Simulation summary

At the PBE level, anti-La2O3-type Mg3Sb2 ((0001) in-plane biaxial strain of -3%) shows a calculated VBM–CBM gap of 0.36 eV. Experimentally, unstrained Mg3Sb2 (P-3m1) has a band gap of 0.82 eV (0 K).
At the HSE06@PBE level, Li3Sb (Fm-3m) (-1.6% uniaxial strain along [110]) shows a calculated VBM–CBM gap of 1.14 eV. Experiment gives unstrained Li3Sb (β, Fm-3m) a band gap of 1.25 eV.
At the PBE+D3(BJ) level, CaCuO2 (P4/mmm) (+2% biaxial strain in the (100) plane, other dimensions held) shows a calculated VBM–CBM gap of 0.00 eV. When unstrained CaCuO2 (P4/mmm) is measured, the band gap is 1.5 eV.
According to PBE, α-cristobalite SiO2 has a calculated VBM–CBM gap of 5.46 eV. Measurements on SiO2 (amorphous) find a band gap of 8.9 eV (approximate).
According to LDA, perovskite KMgF3 (Pm-3m, cubic) ((001) in-plane biaxial strain of +1.6%) has a calculated VBM–CBM gap of 6.75 eV.
According to LDA, In2AlPAs2 (I-4m2, tetragonal) has a calculated VBM–CBM gap of 0.43 eV.
According to LDA, ordered Zr0.5Hf0.5N (R-3m, rhombohedral) has a calculated VBM–CBM gap of 0.00 eV.
At the PBEsol level, CuAu-ordered GaP0.5As0.5 (P-4m2, tetragonal) shows a calculated VBM–CBM gap of 1.04 eV. When GaP0.5As0.5 (alloy, F-43m) is measured, the band gap is 2.0 eV (300 K).
At the HSE06@PBE level, GaInBP3 (P3m1, trigonal) shows a calculated VBM–CBM gap of 0.90 eV.
At the PBE0@PBE level, hafnon (HfSiO4) shows a calculated VBM–CBM gap of 8.23 eV. As measured, HfSiO4 (amorphous) has a band gap of 6.0 eV.
According to PBEsol, Cu3Au-type TiIr3 has a calculated VBM–CBM gap of 0.00 eV.
According to r2SCAN, Ta2RhAl5 (P4/mmm, tetragonal) (using the W2RhAl5 cell parameters) has a calculated VBM–CBM gap of 0.00 eV.
According to HSE06, half-Heusler NbRuSb (F-43m, cubic) has a calculated VBM–CBM gap of 1.02 eV.
According to HSE06@PBE, rock salt LiCl ((001) in-plane biaxial strain of +3.6%, no out-of-plane cell relaxation) has a calculated VBM–CBM gap of 7.41 eV. As measured, unstrained LiCl (rock salt, Fm-3m) has a band gap of 9.4 eV (mostly low-temperature values).
According to LDA, NiRuAl2 (P4/mmm, tetragonal) has a calculated VBM–CBM gap of 0.00 eV.
At the WC level, TaAl (Pm-3m, cubic) shows a calculated VBM–CBM gap of 0.00 eV. In the lab, TaAl (phase not stated) shows a band gap of 0 eV (metallic, no gap).
At the PBE0@PBE level, T2-MgAl2C2 (P-3m1) shows a calculated VBM–CBM gap of 3.11 eV.
At the PBEsol level, rock salt BaS shows a calculated VBM–CBM gap of 1.97 eV. Experiment gives it a band gap of 3.78 eV (rock salt, indirect).
According to RPBE, Pt2Si (I4/mmm) (+3.38% shear strain between [100] and [001]) has a calculated VBM–CBM gap of 0.00 eV.
According to MS2, NiCu (P4/mmm, tetragonal) (using the AuCu cell parameters) has a calculated VBM–CBM gap of 0.00 eV.
At the HSE06@PBE level, GaAs ((001) in-plane biaxial strain of -4.5%, no out-of-plane cell relaxation) shows a calculated VBM–CBM gap of 1.63 eV. Experiment gives unstrained GaAs (F-43m) a band gap of 1.42 eV (300 K, bulk).
At the PBE level, Y2C (R-3m, rhombohedral) ((0001) in-plane biaxial strain of -1%) shows a calculated VBM–CBM gap of 0.00 eV. Experiment gives unstrained Y2C (R-3m) a band gap of 0 eV (metallic, no gap).
At the PBE level, Ti2PtAl (I4/mmm, tetragonal) shows a calculated VBM–CBM gap of 0.00 eV.
At the GW (G0W0@PBE) level, 2H-SnS2 (P-3m1) (-2% biaxial strain in the (0001) plane) shows a calculated VBM–CBM gap of 2.10 eV. Experiment gives unstrained SnS2 (P-3m1) a band gap of 2.34 eV (indirect absorption edge at 5-300 K).